Computed values

Compound	Space group	Case	observed	Theory	Remark	Result
FeCoNi<sub>3</sub>(100) slab	I4mm	6.1 Å film	-	GGA-PBEsol	-	density of states N(E) averaged over approximately E<sub>F</sub> ± 0.2 eV 1.240 states/eV per atom; electron spin polarization in an energy window around E<sub>F</sub> -72.28 %; maximum local spin moment 2.882 μB
Hf2Sn2PtSe10	Cm	sheet, 2 layers	-	rev-vdW-DF2	-	ionization potential (IP) 5.89 eV
α-Y<sub>2</sub>NCl<sub>3</sub>	-	neutral Cl vacancy defect (3-fold site), 24-atom cell	-	r²SCAN	-	total spin magnetic moment of the cell 1 μB; maximum local spin moment 0.079 μB
Sn<sub>2</sub>Si<sub>5</sub>C(010) slab	Cm	3.9 Å film	-	r²SCAN	-	average nearest-neighbor distance 2.111 Å; height difference between the highest and lowest nuclei in the film 4.192 Å; minimum nearest-neighbour distance 1.791 Å
NiV<sub>2</sub>O<sub>6</sub>	C2/c	neutral vanadium vacancy defect, 36-atom cell	-	GGA-PBEsol	doubtful: the cell isn't fully relaxed	total spin magnetic moment of the cell 7 μB; maximum local spin moment 1.524 μB
CaPd<sub>2</sub>Sn(100) slab	Pna2<sub>1</sub>	7.5 Å film	-	DFT-LDA	-	density of states N(E) averaged over approximately E<sub>F</sub> ± 0.2 eV 0.532 states/eV per atom
CaMg<sub>5</sub>Al<sub>2</sub>	C2/m	-	-	GGA-PBEsol	-	theoretical bandgap 0.00 eV
Ta3Nb4Rh	-	(110) film, about 9 Å thick, with V for the outermost Nb	-	HISS	-	theoretical bandgap 0.00 eV
Nb4CuSi	P4/mcc	Au substituting for Cu, 1 in 4	-	rMS-RPBEl	-	density of states N(E) averaged over approximately E<sub>F</sub> ± 0.4 eV 0.867 states/eV per atom
HfSnTaSe<sub>6</sub>	R3	-	-	HSE06+D3(BJ)	-	density of states N(E) averaged over approximately E<sub>F</sub> ± 0.4 eV 0.180 states/eV per atom
Zr<sub>4</sub>RhGe	I422	-	-	GGA-PBEsol	-	B<sub>0</sub> 135 GPa
MgTi<sub>2</sub>Ga<sub>2</sub>(100) slab	P4/mbm	6.9 Å film	-	r²SCAN-L	-	density of states N(E) averaged over approximately E<sub>F</sub> ± 0.2 eV 0.924 states/eV per atom
PdNb<sub>2</sub>S<sub>2</sub>Se<sub>4</sub>	C2/m	2D slab, 2 layers	-	r²SCAN-L	-	theoretical bandgap 0.00 eV
spinel Si<sub>3</sub>N<sub>4</sub>	-	Nb on the Si site (6-fold site), 16.7% Nb	-	PBEsol+DMFT	-	largest long-lived d-shell local moment in the paramagnetic state 0.677 μB; largest instantaneous d-shell moment m<sub>inst</sub> 1.568 μB
Zr<sub>2</sub>Nb<sub>2</sub>C<sub>3</sub>(001) slab	C2/m	10.7 Å film	-	GGA-PBEsol	-	theoretical bandgap 0.00 eV
Zr<sub>6</sub>V<sub>5</sub>BiC<sub>2</sub>	Cm	close pair	-	GGA-PBEsol	doubtful: the reference from which the result counts may be unsound	pair interaction energy (negative = attractive) 0.070 eV
PtPd<sub>4</sub>Cu<sub>4</sub>(001) slab	I4/mmm	5.6 Å film	-	r²SCAN	-	density of states N(E) averaged over approximately E<sub>F</sub> ± 0.2 eV 0.756 states/eV per atom
Fe<sub>3</sub>Ni<sub>20</sub>B<sub>6</sub>	Fm-3m	neutral B vacancy defect, 29-atom cell, from the pure elements	-	SevenNet-0 (machine-learned potential)	-	defect formation enthalpy ΔH<sub>f</sub> 1.56 eV
HfMoSi4	P4/mmm	(110) surface, 6.8 Å film	-	HSE	-	work function φ 4.14 eV
ZrCrAlC(11-20) slab	P-6m2	6.1 Å film	-	GGA-PBEsol	-	surface formation energy 2.06 J m-2
BaCu<sub>2</sub>Al(10-10) slab	R-3m	7.4 Å film	-	HSEsol	-	work function φ 3.44 eV
Pt5In2	Cccm	-	-	r²SCAN	-	density of states N(E) averaged over approximately E<sub>F</sub> ± 0.4 eV 0.476 states/eV per atom
KOsF<sub>6</sub>(11-20) slab	R-3	11.3 Å film	-	GGA-PBEsol	-	maximum local spin moment 2.075 μB
La<sub>4</sub>Ti<sub>3</sub>O<sub>12</sub>	R-3	Au on the Ti site (site 1 of 2), 1 in 6	undoped La4Ti3O12 (R-3): band gap 3.95 eV (powder, diffuse reflectance onset)	HSE	-	theoretical widest gap in the density of states around E<sub>F</sub> 1.802 eV; theoretical ε(lowest unoccupied) − ε(highest occupied) 1.802 eV; total spin magnetic moment of the cell 1 μB; maximum local spin moment 0.376 μB
MgSc<sub>4</sub>ZnO<sub>8</sub>	R3m	B on the Zn site, 1 in 4	-	r²SCAN	-	substitutional energy 1.98 eV
BaPdInSn<sub>2</sub>	-	(100) surface slab, about 10 Å thick (on the ordered crystal's own axes), with Cd for the outermost In	-	HSE	-	theoretical bandgap 0.00 eV
VNbCSn	P-3m1	neutral H interstitial, 32-atom cell, from the pure elements	-	mBEEF	doubtful: it includes the strain energy of another functional's geometry	defect formation enthalpy ΔH<sub>f</sub> 0.90 eV
WMo<sub>9</sub>Ge<sub>4</sub>Si<sub>2</sub>	P1	neutral Mo vacancy defect (site 5 of 8), 32-atom cell	-	HSE	-	density of states N(E) averaged over approximately E<sub>F</sub> ± 0.4 eV 0.434 states/eV per atom
PtNi<sub>2</sub>Si<sub>3</sub>(11-20) slab	R3m	3.7 Å film	-	HSE	doubtful: the cells may differ in a second way, such as a distortion that only some of them made, so their differences needn't come from the stated change	work function φ 4.92 eV
WCoNi<sub>2</sub>(100) slab	I4/mmm	5.2 Å film	-	vdW-DF2	-	magnetic moment 0.20 Bohr magnetons per atom
Au<sub>2</sub>ZnAt<sub>4</sub>	P-42m	Cd on the Zn site, 1 in 4	-	r²SCAN	-	a-axis length 6.605 Å; lattice parameter c 6.181 Å; average distance from the dopant site to its 4 nearest neighbors 2.916 Å; volumetric strain based on volume per atom 1.093 %
MgAg<sub>11</sub>Bi<sub>4</sub>Se<sub>16</sub>	I-4m2	-	-	DFT-LDA	-	density of states N(E) averaged over approximately E<sub>F</sub> ± 0.4 eV 0.557 states/eV per atom